Computed values

r2SCAN+D3(BJ) predicts that a neutral Pt vacancy defect (next to 6 S) in trigonal SnPt₂S₃Se₃ in #156 (supercell of 36 atoms) has a computed gap between filled and empty levels of 0.000 eV and a computed widest gap near the Fermi level of 0.204 eV.

PET-OMat-S (machine-learned potential) predicts that the (100) surface of tetragonal Sc₂Ni₂Sn in #127 (3.6 Å thick layer) has a surface energy of 1.39 J/m2.

DFT (PBEsol) gives the (11-20) surface of hexagonal diamond Si in P63/mmc (7.7 Å film, hydrogen-capped) a surface energy relative to the bulk and H2 molecules of 0.196 J/m².

DFT (r2SCAN) predicts that a neutral Al vacancy (next to 4 Sb) in Ga2Al3PSb4 in Cm (30-atom cell, from the pure elements) (remark: doubtful) has a formation energy of 2.57 eV.

DFT (PBEsol) gives orthorhombic Hf₂Zr₃TiC₂N₄ in #38 (remark: doubtful: it includes the strain energy of another functional's geometry) an energy of mixing from HfZr2CN2 and HfTi2CN2 in the I4mm structure of 34.11 meV/atom.

DFT (r2SCAN) gives β-nickel diarsenide (remark: doubtful: the k-mesh, or the interpolation on it, may be too coarse) a lattice constant a of 4.715 Å and a lattice constant c of 3.582 Å. Measurements on NiAs2 (Pnnm) find a = 4.758, b = 5.795, c = 3.545 Å (powder, on the paper's own axes).

LDA+SOC gives a sheet of gamma-gallium selenide in #160 (number of layers: 1) an ionization potential of 5.99 eV. In experiments on GaSe (phase not stated), the ionisation energy is 5.4 eV.

PET-OMat-S+D3(BJ) (machine-learned potential) predicts that triclinic Ag₂AlInCl₈ in #2 has a bulk modulus of 20 GPa.

DFT (PBE) gives the (100) surface of monoclinic Sc₅AlN₆ in #12 (14.2 Å thick layer) an ionization potential of 3.15 eV.

DFT-LDA gives Te replacing As in rhombohedral GaAlNAs in #160 (sublattice concentration 1/7) a density of states within about 0.4 eV of the Fermi level of 0.138 states/eV per atom.

DFT (PBEsol) gives a neutral O vacancy (next to 4 Al) in Al4SiO8 in C2/m (26-atom cell, from the pure elements) (remark: doubtful: it includes the strain energy of another functional's geometry) a formation energy of 6.75 eV.

DFT (PBEsol) predicts that trigonal potassium hexafluorotitanate in #164 has a volume of 14.6 Å³/atom. Experiment gives K2TiF6 (P-3m1) a volume of 14.63 Å³/atom (diffraction).